Computed values

| Crystal | Symmetry | Functional | Average volume per atom [A^3/atom] | experiment |
|---|---|---|---|---|
| K3SmGa3B12S12I | P6322 | r2SCANh | 21.0 | volume = 21.05 Å³/atom (293 K, diffraction) |
| RhSi | P21/c, monoclinic | PBE+D3 | 12.9 | volume = 13.04 Å³/atom (diffraction) |
| BiSeI | Pnma, orthorhombic | OFR2 | 32.7 | volume = 32.34 Å³/atom (293 K, diffraction) |
| K2CuGa3Se6 | C2/c, monoclinic | HSE06+D3 | 25.1 | volume = 26.18 Å³/atom (293 K, diffraction) |